First-principles data

CsInTe3 [P2_1/c, monoclinic]; hybrid DFT (HSE06); computed Eg (direct): 1.96 eV
Cs2Pt [P63/mmc]; hybrid DFT (HSE06); computed Eg (direct): 2.55 eV; crystal density: 6.42 g/cc
Rb2TlPdCl5 [Pmma, orthorhombic]; DFT (r2SCAN); computed Eg (direct): 0.91 eV
Tl4PbTe3 [I4/mcm, tetragonal]; hybrid DFT (HSE06); computed Eg (direct): 0.37 eV; vs observed: band gap = 0.19 eV (tetragonal, single crystal, ellipsometry / UV-vis diffuse reflectance)
BaAl2Sb2O7 [R32]; DFT (r2SCAN); computed Eg (direct): 4.01 eV
PbO·2H2O [Cmc2_1, orthorhombic]; r2SCAN+rVV10; computed Eg (direct): 2.36 eV
Na4SnSe4 [P-42_1c, tetragonal]; hybrid DFT (HSE06); computed Eg (direct): 2.48 eV
LiBaAs [P6_3/mmc, hexagonal]; DFT (PBE); computed Eg (direct): 0.94 eV
KPt2S3 [R-3m, rhombohedral]; HSEsol; computed Eg (direct): 2.16 eV; computed band-gap energy (incl. SOC): 2.08 eV; crystal density: 6.41 g/cc; energy relative to the most stable decomposition products: -49 meV atom⁻¹; vs observed: KPt2S3 (phase not stated): density = 6.44 g/cm³ (288 K)
VO2 [Pmn2_1, orthorhombic]; r2SCAN+U; computed Eg (direct): 0.94 eV
antifluorite Rb2Te; hybrid DFT (HSE06); computed Eg (direct): 2.93 eV
Cs2S [P63/mmc]; hybrid DFT (HSE06); computed Eg (direct): 3.33 eV
Ba2CaBN3 [P4/mmm, tetragonal]; DFT (r2SCAN); computed Eg (direct): 1.50 eV
Rb7Mn8F23 [Amm2, orthorhombic]; PBE0; computed Eg (direct): 5.54 eV; crystal density: 4.00 g/cc
OsSi4As4 [P1, triclinic]; hybrid DFT (HSE06); computed Eg (direct): 2.29 eV
CsLi3Hg2S4 [P3m1, trigonal]; hybrid DFT (HSE06); computed Eg (direct): 1.76 eV